## Sc$_{6}$Zn$_{2}$O (#225), in the Mg$_{2}$Sc$_{6}$O lattice
DFT (r2SCAN) results
calculated electronic band gap: 0.00 eV

## PtTaZr (#129)
DFT (r2SCAN) results
remark: without LO-TO splitting
top zone-centre optical mode: 192 1/cm

## W$_{2}$TaCN$_{2}$ (#8)
DFT (r2SCAN) results
volume: 10.4 A^3/atom

## Bi$_{2}$Ni (#12), +2.4% [001] uniaxial strain
HISS results
volume: 23.5 A^3/atom

## Zr2Co (I4/mcm)
hybrid DFT (HSE06) results
calculated electronic band gap: 0.00 eV
measured: band gap 0 eV (a metal, no gap)

## Al$_{5}$Rh$_{3}$ (#99)
DFT (r2SCAN) results
density: 6.285 g/cc
average distance from each atom to its closest neighbor: 2.601 Å
lattice constant a: 2.852 Å
unit-cell edge length c: 14.41 Å
Rh-site bond length averaged over the 12 nearest neighbours: 2.698 Å

## ZnAu$_{2}$Cl$_{4}$ (#121)
DFT (PBEsol) results
highest zone-center phonon frequency of the computed cell: 287.3 1/cm

## Ba2SrCa3As6 (R32)
DFT (r2SCAN) results
highest zone-center phonon frequency of the computed cell: 230.8 1/cm
E$_{mix}$ (ref. BaCaAs$_{2}$ and SrCaAs$_{2}$, both P$\bar{6}$m2): 6.730 meV atom⁻¹

## PtLaBN (#129)
MACE-MPA-0 (machine-learned potential) results
remark: without LO-TO splitting
top zone-centre optical mode: 986 1/cm

## LaCo (Cmcm)
hybrid DFT (HSE06) results
volume: 25.3 A^3/atom

## InCd$_{2}$KSe$_{4}$ (#121), biaxially strained by +2% in the (001) plane
DFT (PBEsol) results
remark: doubtful: it relaxed to a cell whose proportions differ from the given one's by over 8%
energy relative to the unstrained structure: 0.827 meV atom⁻¹
average in-plane stress (tensile positive): 0.210 GPa

## Pt$_{2}$FeTi (#69)
hybrid DFT (HSE06) results
calculated electronic band gap: 0.00 eV

## Ir4PdAuZn6 (I4/mmm)
r2SCAN+SOC results
volume: 13.9 A^3/atom

## ordered Sc$_{0.4}$Ga$_{0.6}$N (#44)
vdW-DF-cx results
remark: doubtful: it includes the strain energy of another functional's geometry
ΔE$_{f}$: -1.23 eV atom⁻¹

## CuMoFr$_{2}$I$_{6}$ (#225)
mBJ results
remark: not the ground state
total magnetic moment per atom: 0.30 μB per atom

## Al$_{2}$InAs$_{2}$P (#156)
RPA@r2SCAN results
ΔE$_{f}$: -0.54 eV atom⁻¹

## MgNbCu4 (F-43m)
DFT (PBEsol) results
volume: 13.5 A^3/atom

## NiPd3Si8 (Pm-3m)
DFT (PBEsol) results
volume: 15.2 A^3/atom

## aluminum arsenate (#82), biaxially strained by +3% in the (001) plane
DFT (PBEsol) results
energy relative to the unstrained structure: 2.985 meV atom⁻¹
average in-plane stress (tensile positive): 0.992 GPa

## RhAuO$_{2}$ (#166)
DFT (LDA) results
lowest Γ-point phonon frequency excluding acoustic modes (imaginary reported as negative): 104.1 1/cm

## ordered Ge$_{0.5}$Si$_{0.5}$O$_{2}$ (#65)
DFT (PBEsol) results
relative permittivity ε$_{r}$ (electronic contribution, averaged over directions): 3.928
zero-frequency electronic refractive index (directional average): 1.982

## Ti4Ni4In2BiSb (I-4)
DFT (LDA) results
remark: doubtful: it includes the strain energy of another functional's geometry
ΔE$_{f}$: -0.42 eV atom⁻¹

## GaAl2P3 (P31m)
hybrid DFT (HSE06) results
calculated minimum direct band gap: 2.755 eV

## InPd$_{3}$ (#221)
optB88-vdW results
calculated electronic band gap: 0.00 eV

## FeC$_{2}$N$_{2}$S$_{2}$ (#12), +1.5% [100] uniaxial strain
HISS results
remark: not the ground state
calculated electronic band gap: 3.64 eV
measured: unstrained FeC2N2S2 (C2/m): band gap 3.2 eV (powder, diffuse reflectance)

## Zr$_{2}$N$_{2}$O (#139), biaxially strained by +0.8% in the (001) plane
PBEsol on HSE06 bands + SOC results
orientation-averaged electron mobility at room temperature: 185.2 cm²/Vs
mean electron mobility in the plane of strain at room temperature: 276.8 cm²/Vs
μ$_{e}$ at room temperature (⊥ strained plane): 1.989 cm²/Vs
300 K hole mobility μ$_{p}$, avg. over crystal directions: 73.84 cm²/Vs
⟨μ$_{h}$⟩ in the strained plane (300 K): 110.5 cm²/Vs
mobility of holes along the normal to the strained plane at room temperature: 0.546 cm²/Vs

## monoclinic yttria, strained +2.25% in shear between [100] and [010]
hybrid DFT (HSE06) results
calculated electronic band gap: 5.59 eV
measured: unstrained Y2O3 (Ia-3): band gap 5.6 eV (approximate value)

## YTeH (#187), uniaxially strained by -3.6% along [0001], zero transverse strain
DFT (r2SCAN) results
average distance from each atom to its closest neighbor: 2.570 Å
d$_{min}$(Y–first shell): 2.314 Å
longest Y–neighbour distance in the first coordination sphere: 2.314 Å

## Sn$_{3}$Si$_{11}$ (#119)
DFT (r2SCAN) results
remark: without LO-TO splitting
top zone-centre optical mode: 480 1/cm

## BaHfAs2O8 (C2/m)
r2SCAN+D3(BJ)-ATM results
remark: doubtful
hole eff. mass (directional harmonic avg.): 3.588 m_0

## AuMoZrHf (#99), in the HfZrMoRh lattice
DFT (PBEsol) results
room-temperature resistivity: 22.5 μΩ-cm

## AlFeMn$_{2}$ (#123), in the Mn$_{2}$FeGa lattice
MACE-MPA-0 (machine-learned potential) results
lowest Γ-point phonon frequency excluding acoustic modes (imaginary reported as negative): 124.9 1/cm